## D019 WCo3 (space group P63/mmc), Cd substituting for W, 1 in 6
PBEsol results
D(E) averaged from about 0.4 eV below to about 0.4 eV above E_F: 1.120 states/eV per atom
net spin magnetic moment per cell: 0.000 Bohr magnetons
max. atomic spin moment m_s: 0.000 Bohr magnetons
spin polarization near E_F: -0.28 %

## MgY₂Au (space group No. 123)
MACE-MPA-0 (machine-learned potential) results
remark: without LO-TO splitting
ω_max(Γ): 204 cm^-1

## Se(111) (space group No. 221), thickness t = 16.1 Å
r2SCAN results
remark: doubtful
D(E) averaged from about 0.2 eV below to about 0.2 eV above E_F: 0.532 states/eV per atom

## ordered W₀.₇₅Mo₀.₂₅S₀.₇₅Se₁.₂₅ (space group No. 6), point defect Se_W[0] (next to 2 S and 4 Se), 24 atoms/cell
HSE06+D3(BJ) results
theoretical widest gap in the density of states around E_F: 0.554 eV
theoretical HOMO-LUMO gap: 0.294 eV

## Ta₄Mo₂ZnGa₃ (space group No. 38)
r2SCAN results
mean interatomic distance between zinc and its 9 nearest neighbouring atoms: 2.626 Å

## MgPb₂S₃ (space group No. 71), point defect V_Pb[0], 30-atom supercell, elemental reference states
r²SCAN+rVV10 results
E_f: 2.32 eV

## In₄BiP₃ (space group No. 74)
PET-OMat-S (machine-learned potential) results
ΔH_f: -0.07 eV/atom

## ordered In₀.₂₅Al₀.₂₅Ga₀.₅P₀.₇₅Sb₀.₂₅ (space group No. 6)
PBEsol results
ΔH_f: -0.24 eV/atom

## SrCoRuGe₂ (space group No. 119)
PBEsol results
lowest Γ-point phonon frequency excluding acoustic modes (imaginary reported as negative): 131.8 cm^-1

## SrMg₅TeSe₅ (space group No. 1)
PET-OMAD-S+D3(BJ) (machine-learned potential) results
atomic volume: 21.7 Å^3/atom

## Hf3Co2Ga4 (space group P3), neutral Co vacancy (next to 6 Ga and 3 Hf), 27-atom cell
r2SCAN results
D(E) averaged from about 0.4 eV below to about 0.4 eV above E_F: 0.444 states/eV per atom

## monoclinic ZrO₂ (space group No. 14), point defect Zn_Zr, sublattice concentration 1/8
DD-PBE0 results
theoretical widest gap in the density of states around E_F: 3.270 eV
theoretical HOMO-LUMO gap: 2.023 eV
net spin magnetic moment per cell: 2 Bohr magnetons
max. atomic spin moment m_s: 0.776 Bohr magnetons
observed: undoped ZrO2 (P21/c): band gap = 5.5 eV

## MgZn₂Cd₂HgTe₆ (space group No. 8)
PET-OMat-S+D3(BJ) (machine-learned potential) results
polycrystalline shear wave velocity: 1.587 km s⁻¹
Debye characteristic temperature from elastic data: 166.8 K

## Bi₅SbS₃Te₆, two-dimensional crystal
PBEsol results
remark: doubtful
ionization energy: 5.14 eV

## La₂AsSe(001) (space group No. 141), thickness t = 9.1 Å
r²SCAN+SOC results
electron work function: 2.70 eV

## Y₃CuO(100) (space group No. 63), thickness t = 3.6 Å
HSE06 results
remark: doubtful: it includes the strain energy of another functional's geometry
surface formation energy: 0.93 J/m^2

## SnZrS3 (space group Pnma), (010) surface, 3.7 Å film
LDA results
ionization energy: 6.32 eV

## Ti3Ag3S8 (space group R-3m), neutral S vacancy (next to 2 Ag and 2 Ti), 28-atom cell, from the pure elements
r2SCAN results
E_f: 1.38 eV

## KTiF₂Cl₂ (space group No. 123)
PBEsol+DMFT results
largest long-lived d-shell local moment in the paramagnetic state: 0.978 Bohr magnetons
largest instantaneous d-shell magnetic moment: 1.259 Bohr magnetons

## ZrW₂MoS₈ (space group No. 8), point defect V_S[0] (site 4 of 4), 24 atoms/cell
r²SCAN+D3(BJ) results
mean outward NN displacement Δr around the defect: 0.102 Å
largest atomic shift in the host crystal: 0.182 Å

## γ-GaSe, point defect Zn_Se (site 2 of 2), sublattice concentration 1/14
RS-DDH results
remark: doubtful
theoretical widest gap in the density of states around E_F: 0.802 eV
observed: undoped GaSe (R3m): band gap = 2.0 eV

## LiSrP (space group No. 187), point defect Lu_Sr, sublattice concentration 1/8
HSE06 results
remark: doubtful: it includes the strain energy of another functional's geometry
substitution energy: 0.52 eV

## MnPd4 (space group I4/m), (110) surface, 12.9 Å film
HSE06 results
remark: not the ground state
theoretical band gap: 0.00 eV

## Ru2Co2NiAl5, (11-20) film, about 8 Å thick (on the ordered crystal's own axes), with Ga for the outermost Al
LDA results
theoretical band gap: 0.00 eV